zinc-blende CuBr: theory against experiment

### Bulk modulus
| source | value | notes |
|---|---|---|
| AM05 | 48.65 GPa | calculated |
| RPBE | 33.6 GPa | calculated |
| r²SCAN+D3 | 52.9 GPa | calculated |
| r2SCAN | 49.8 GPa | calculated |
| PBE0 | 41.9 GPa | calculated |
| optB86b-vdW | 49 GPa | calculated |
| r²SCANh | 47.8 GPa | calculated |
| PBE | 42.93 GPa | calculated |
| OFR2 | 56.9 GPa | calculated |
| r²SCAN+D4 | 52 GPa | calculated |
| LDA | 64.2 GPa | calculated |
| B3LYP | 35.8 GPa | calculated |
| PBEsol | 54.77 GPa | calculated |
| HSE06 | 41.3 GPa | calculated |
| experiment | 36.6 GPa | powder, high-pressure neutron diffraction |
| experiment | 38.7 GPa | - |

### Density
| source | value | notes |
|---|---|---|
| PBE | 5.077 g/cm³ | calculated |
| PBEsol | 5.458 g/cm³ | calculated |
| rev-vdW-DF2 | 5.21 g/cm³ | calculated |
| r2SCAN | 5.27 g/cm³ | calculated |
| r²SCAN+rVV10 | 5.38 g/cm³ | calculated |
| r²SCANh | 5.23 g/cm³ | calculated |
| HSE06 | 5.053 g/cm³ | calculated |
| HSEsol | 5.34 g/cm³ | calculated |
| r²SCAN-L | 5.22 g/cm³ | calculated |
| r²SCAN+D4 | 5.35 g/cm³ | calculated |
| HSE06+D3 | 5.36 g/cm³ | calculated |
| r²SCAN+D3 | 5.38 g/cm³ | calculated |
| vdW-DF-cx | 5.35 g/cm³ | calculated |
| experiment | 5.26 g/cm³ | sphalerite, shock-synthesized, metastable contracted cell |

### Lattice constant a
| source | value | notes |
|---|---|---|
| HSEsol | 5.629 Å | calculated |
| r²SCAN+D4 | 5.627 Å | calculated |
| PBE0 | 5.726 Å | calculated |
| revPBE | 5.807 Å | calculated |
| r²SCAN-L | 5.674 Å | calculated |
| vdW-DF3-opt2 | 5.661 Å | calculated |
| PBE | 5.724 Å | calculated |
| r2SCAN | 5.656 Å | calculated |
| MS2 | 5.642 Å | calculated |
| LDA | 5.503 Å | calculated |
| HSE06+D3 | 5.621 Å | calculated |
| HSE06 | 5.731 Å | calculated |
| PBEsol | 5.589 Å | calculated |
| r²SCAN0 | 5.692 Å | calculated |
| experiment | 5.69 Å | zinc blende, 300 K, X-ray diffraction |
| experiment | 5.691 Å | zincblende |
| experiment | 5.643 Å | sphalerite, shock-synthesized, metastable contracted cell |
| experiment | 5.691 Å | sphalerite, 298 K |

### Band gap
| source | value | notes |
|---|---|---|
| WC | 0.40 eV | calculated |
| LAK, on the r²SCAN structure | 1.18 eV | calculated |
| LDA | 0.37 eV | calculated |
| GW (G₀W₀@PBEsol) | 1.19 eV | calculated |
| PBE0 | 2.42 eV | calculated |
| PBE+D3(BJ) | 0.96 eV | calculated |
| GW (G₀W₀@PBE) | 1.24 eV | calculated |
| HSE06+D3(BJ) | 2.13 eV | calculated |
| TASK, on the r²SCAN structure | 1.79 eV | calculated |
| PBEsol+SOC | 0.39 eV | calculated |
| optB86b-vdW | 0.44 eV | calculated |
| HSEsol | 2.08 eV | calculated |
| PBE | 0.41 eV | calculated |
| GW (G₀W₀@LDA) | 1.38 eV | calculated |
| experiment | 3.08 eV | γ, cubic, direct, at low temperature |

### Static dielectric constant
| source | value | notes |
|---|---|---|
| HSE06+D3 | 5.93 | calculated |
| RPBE | 10.7 | calculated |
| PBE0 | 6.49 | calculated |
| PBEsol | 8.72 | calculated |
| PBE+D3 | 8.36 | calculated |
| r2SCAN | 7.27 | calculated |
| PBE | 9.54 | calculated |
| r²SCANh | 6.56 | calculated |
| r²SCAN+D3 | 7 | calculated |
| r²SCAN0 | 6.03 | calculated |
| B3LYP | 7.66 | calculated |
| revPBE+D3 | 7.71 | calculated |
| HSE06 | 6.57 | calculated |
| LDA | 8.41 | calculated |
| experiment | 7.9 | sphalerite |
| experiment | 8 | zincblende, 298 K |

### Electronic dielectric constant
| source | value | notes |
|---|---|---|
| PBE0 | 4.1 | calculated |
| B3LYP | 4.07 | calculated |
| BLYP | 6.2 | calculated |
| LDA | 6.76 | calculated |
| PBE+D3 | 6.21 | calculated |
| r²SCAN, on the r²SCAN+rVV10 structure | 5.12 | calculated |
| PBE | 6.3 | calculated |
| PBEsol | 6.67 | calculated |
| r²SCAN, on the r²SCAN+D4 structure | 5.12 | calculated |
| r²SCAN shifted to the HSE06 gap | 4.46 | calculated |
| r2SCAN | 5.1 | calculated |
| HSEsol | 4.38 | calculated |
| HSE06 | 4.16 | calculated |
| r²SCAN with independent particles and HSE06's gap, on the r²SCAN structure | 4.46 | calculated |
| experiment | 4.5 | zincblende |
| experiment | 4.4 | optical dielectric constant |
| experiment | 4.08 | square of refractive index |